Simulation summary

Cs3LiPb4 (space group Pmn21) / DFT-r2SCAN / average volume per atom: 49.6 A^3/atom
tetragonal Au1 Na1 O1 (space group I4/mmm, tetragonal) / DFT-HSE06 / calculated smallest valence-to-conduction band separation at the same k-point: 2.72 eV
cubic As1 Rh1 Ti1 (space group F-43m, cubic) / mBJ / calculated minimum direct gap minus fundamental gap with the modified Becke–Johnson potential: 0.90 eV
rhombohedral Ir4 Rb3 Te8 (space group R-3m, rhombohedral) / DFT-r2SCAN / calculated band gap: 0.00 eV
monoclinic As1 Cl1 F8 S1 (space group P2_1, monoclinic) / r2SCAN+D4 / calculated smallest valence-to-conduction band separation at the same k-point: 5.55 eV
trigonal B1 Mg1 Sc1 (space group P-3m1, trigonal) / DFT-r2SCAN / G: 49 GPa / Young's modulus: 120 GPa
trigonal Li1 Mn1 Na1 O2 (space group P3m1, trigonal) / DFT-r2SCAN / crystal density: 3.49 g/cm^3 / energy relative to the most stable decomposition products: 49 meV/atom / cohesive energy Ec: 4.11 eV atom⁻¹
delafossite silver chromite / spin-polarised G0W0@HSE06 / onset of empty d states above EC in HSE06-based G0W0: 0.25 eV
YMn2GaGe (space group I4mm) / DFT-r2SCAN / average volume per atom: 18.1 A^3/atom
hexagonal Bi4 Mn3 Zn1 (space group P6_3/mmc, hexagonal) / r2SCAN+rVV10 / total magnetic moment per atom: 1.38 μB per atom
tetragonal Ag1 Fe1 O6 Sr2 (space group I4/m, tetragonal) / r2SCAN+U / total magnetic moment per atom: 0.00 μB per atom
α-PbO2-type manganese difluoride / r2SCAN+rVV10 / total magnetic moment per atom: 0.00 μB per atom
tetragonal barium ferromolybdate (space group P4/mmm, tetragonal) / r2SCAN+U / average volume per atom: 13.2 A^3/atom; vs experiment: Ba2FeMoO6 (Fm-3m): volume = 13.13 Å³/atom (diffraction)
cubic Br6 K4 V1 (space group Im-3m, cubic) / r2SCAN+U (remark: the magnetic order is undecided) / total magnetic moment per atom: 0.00 μB per atom
orthorhombic C2 U1 W1 (space group Pnma, orthorhombic) / DFT-PBEsol / PBEsol band gap excluding f states (at the Hubbard-I valence): 0.0 eV
monoclinic Bi2 Mn3 O9 (space group P2/m, monoclinic) / r2SCAN+U / ΔHf: -1.60 eV atom⁻¹
hexagonal Cu1 P4 Sc2 Ti2 (space group P-6m2, hexagonal) / DFT-r2SCAN / total magnetic moment per atom: 0.00 μB per atom
monoclinic strontium zinc tungstate (space group C2/m, monoclinic) / DFT-r2SCAN / total magnetic moment per atom: 0.00 μB per atom
monoclinic Ge1 Rb2 S3 (space group C2/m, monoclinic) / r2SCAN+rVV10 / compression modulus: 20 GPa
KZnGe (space group P63/mmc) / DFT-r2SCAN / compression modulus: 30 GPa
cubic Cr1 In1 Mn1 Ru1 (space group F-43m, cubic) / DFT-r2SCAN / average volume per atom: 15.6 A^3/atom
hexagonal Li2 Pd1 (space group P6/mmm, hexagonal) / DFT-r2SCAN / calculated band gap: 0.00 eV
tetragonal Al6 Nb1 Sc1 (space group P4/mmm, tetragonal) / DFT-r2SCAN / ΔHf: -0.40 eV atom⁻¹
monoclinic Br1 O2 P1 (space group Pc, monoclinic) / r2SCAN+rVV10 / crystal density: 3.18 g/cm^3 / energy relative to the most stable decomposition products: 53 meV/atom / cohesive energy Ec: 4.25 eV atom⁻¹
Cr2VO7 (space group P-1) / r2SCAN+U / crystal density: 3.32 g/cm^3 / energy relative to the most stable decomposition products: -10 meV/atom
orthorhombic Al1 Br3 Fr1 H1 (space group P2_12_12_1, orthorhombic) / HSE06+D3 / average volume per atom: 31.5 A^3/atom
monoclinic F6 Fe1 Mg1 (space group P2_1/c, monoclinic) / r2SCAN+U / calculated band gap: 0.80 eV
tetragonal Ho5 In3 (space group I4/mcm, tetragonal) / isotropic Eliashberg theory in r2SCAN / isotropic Eliashberg Tc (r2SCAN): 0.4 K
kanonaite (MnAlSiO5) / r2SCAN+U / compression modulus: 135 GPa
orthorhombic lithium chromate(V) (space group Pmn2_1, orthorhombic) / DFT-r2SCAN / crystal density: 2.74 g/cm^3 / energy relative to the most stable decomposition products: -44 meV/atom / cohesive energy Ec: 4.65 eV atom⁻¹
Hg2AuS2F (space group P21) / DFT-HSE06 / calculated band gap: 2.99 eV
tetragonal Ba2 Na2 O1 Te2 (space group I4/mmm, tetragonal) / DFT-HSE06 / calculated band gap: 2.45 eV